First-principles data

AuPdPt2Mg4 (space group R-3m) was studied in EAM (force field), where its V/N equals 18 A^3/atom.
Within vdW-DF, MoCl4 (space group C2/m) is found to have a V/N of 25 A^3/atom.
CuAgBa2O4 (space group P4/mmm) was studied in DFT (LDA), where its V/N equals 15 A^3/atom.
Experiment gives Te (P3221) a volume of 33.77 Å³/atom (diffraction). tellurium (space group Pm-3m) was studied in DFT (LDA), where its V/N equals 30 A^3/atom.